Computed values

When gallium(III) arsenide (GaAs) (space group I4mm) is calculated with HISS, the calculated bandgap is 0.00 eV. Measurements on GaAs (zincblende, F-43m) find a band gap of 1.42 eV (300 K, spectroscopic ellipsometry). We ran optB86b-vdW on ZnLaSn (space group P4/nmm) (on the lattice of MgLaSn) and found that its DOS near E_F (about ±0.2 eV) is 0.785 states/eV per atom.